Simulation summary

ZrP2 (space group I4/mcm) | DFT-r2SCAN | volume: 17.5 Å³/atom [lab value: ZrP2 (Pnma): volume 16.69 Å³/atom (diffraction)]